DFT results

formula & symmetry & method & average volume per atom [Å³/atom] & experimental value \\
\hline
NaSn2As2 & R-3m & PBE & 27 & volume = 25.55 Å³/atom (diffraction) \\